Computed values

| Crystal | Space group | Case | measured | Method | Remark | Result |
|---|---|---|---|---|---|---|
| CoCuSi2 | Pmc2_1, #26 | under biaxial strain of +0.75% in the (001) plane | - | DFT (PBEsol) | - | cell length a 3.348 Å; cell length b 5.699 Å; c-axis lattice parameter 5.150 Å; density 6.038 g cm⁻³; average nearest-neighbor distance 2.281 Å; d_min(Co–first shell) 2.245 Å |
| calcium sulfate | Pmn2_1, #31 | - | CaSO4 (anhydrite, Cmcm): formation enthalpy -342.4 kcal/mol, or -2.475 eV/atom (298 K) | DFT (PBE) | - | formation energy -2.16 eV atom⁻¹ |
| Co3Fe2Mn | P4/mmm, #123 | - | - | PET-OMat-S (machine-learned potential) | - | lowest optical phonon frequency at Γ (imaginary shown as negative) 104.3 cm-1 |
| ordered Ge1.5Si1.5N4 | Pm, #6 | - | - | r2SCAN meta-GGA | - | computed energy band gap 3.92 eV |
| Sn2SSe3 | P3m1 | - | - | PBE+D3(BJ) | - | density 5.913 g cm⁻³; average nearest-neighbor distance 2.758 Å; cell length a 3.779 Å; c-axis lattice parameter 11.50 Å; mean distance d_avg of the 6 nearest atoms from the Sn site 2.774 Å |
| yttrium fluoride | Pm-3m, #221 | - | - | PET-OMat-S (machine-learned potential) | - | G_Hill 28.18 GPa; VRH-averaged elastic modulus E 74.74 GPa; single-crystal elastic constant C11 191.6 GPa; single-crystal elastic constant C12 11.72 GPa; single-crystal elastic constant C44 9.44 GPa |
| silicon carbide | P6_3/mmc, #194 | - | SiC (R3m): volume 10.36 Å³/atom (diffraction) | DFT (PBEsol) | - | volume 8.3 Å3/atom |
| Au4In6Rb | P-6m2, #187 | - | - | SCAN | - | computed energy band gap 0.00 eV |
| CdMnSeTe | Cm, #8 | - | - | DFT (PBEsol) | - | cell length a 18.83 Å; cell length b 4.376 Å; c-axis lattice parameter 8.679 Å; density 5.336 g cm⁻³; average nearest-neighbor distance 2.600 Å; lattice angle β of the conventional cell 102.6 degrees |
| Al3As2P | Imm2, #44 | - | - | GFN1-xTB (tight binding) | - | lowest optical phonon frequency at Γ (imaginary shown as negative) 68.00 cm-1 |
| ordered Hg0.25Mg0.75S0.75Se0.25 | P3m1, #156 | - | - | DFT (PBE) | - | single-crystal elastic constant C13 34.98 GPa; single-crystal elastic constant C33 83.17 GPa; single-crystal elastic constant C44 15.12 GPa; Hill-averaged Poisson ratio 0.349; longitudinal acoustic velocity (polycrystalline average) 4.448 km s⁻¹; transverse sound velocity vt of the polycrystalline aggregate 2.144 km s⁻¹ |
| bismuth oxyselenide | I4/mmm, #139 | - | - | HSE06@PBE | - | computed Eg (direct) 2.251 eV |
| Sn2GeS3 | P-3m1 | - | - | DFT (PBE) | - | formation energy -0.34 eV atom⁻¹ |
| ScBi2FeO6 | R3 | +1.2% uniaxial strain along [0001] | - | DFT (PBEsol) | doubtful | directional harmonic mean hole mass ⟨1/mh*⟩⁻¹ 3.042 m_0 |
| Al3C5Zr3 | P6_3/mmc, #194 | under biaxial strain of -3.6% in the (11-20) plane | - | DFT (PBEsol) | - | average DOS within approximately ±0.4 eV of the Fermi level 0.098 states/eV per atom; strain-induced change in total energy 45.95 meV atom⁻¹; mean biaxial stress (tension positive) -17.71 GPa |
| alpha-sodium aluminate | - | +1% [1-100] uniaxial strain, lateral dimensions fixed | - | revPBE | - | electron band mass 0.39 m_0 |